{"formula": "C4F6", "sg": "R-3m, rhombohedral", "case": "at 3 GPa", "xc": "HSE06+D3", "remark": "doubtful", "electron effective mass [m_e]": 4.14}
{"formula": "Cr5Fe", "sg": "Cmmm, orthorhombic", "xc": "PBEsol", "volume [Å³/atom]": 11.1}
{"formula": "CaPt3Si2", "sg": "P6/mmm", "xc": "BLYP", "lowest optical phonon at the zone centre (negative if imaginary) [cm⁻¹]": -71.82}
{"formula": "LiSmSe2", "sg": "R-3m, rhombohedral", "xc": "PET-OMat-S (machine-learned potential)", "elastic constant C44 [GPa]": 15.73, "Poisson's ratio (Hill average)": 0.264, "longitudinal speed of sound in a polycrystal [km/s]": 3.590, "transverse speed of sound in a polycrystal [km/s]": 2.033, "elastic Debye temperature [K]": 232.2}
{"formula": "ordered Ti0.25Zr0.75S1.5Se0.5", "sg": "R-3m, rhombohedral", "xc": "PBEsol", "elastic constant C44 [GPa]": 27.55, "Poisson's ratio (Hill average)": 0.240, "longitudinal speed of sound in a polycrystal [km/s]": 4.368, "transverse speed of sound in a polycrystal [km/s]": 2.554, "elastic Debye temperature [K]": 299.7}
{"formula": "TaV2Ge2", "sg": "P4/mbm, tetragonal", "case": "+2% uniaxial strain along [100], other dimensions held", "xc": "LDA (VWN)", "density of states within about 0.2 eV of the Fermi level [states/eV per atom]": 0.801}
{"formula": "Ni2Pd8Ga", "sg": "C2/m, monoclinic", "xc": "PBEsol", "mean distance from the Ni site to its 12 nearest neighbours [Å]": 2.664}
{"formula": "tetragonal perovskite potassium niobate", "case": "+1% biaxial strain in the (110) plane", "xc": "PET-OMAD-S+D3(BJ) (machine-learned potential)", "volume [Å³/atom]": 12.7, "experimental value": "unstrained KNbO3 (P4mm): volume 12.98 Å³/atom (diffraction)"}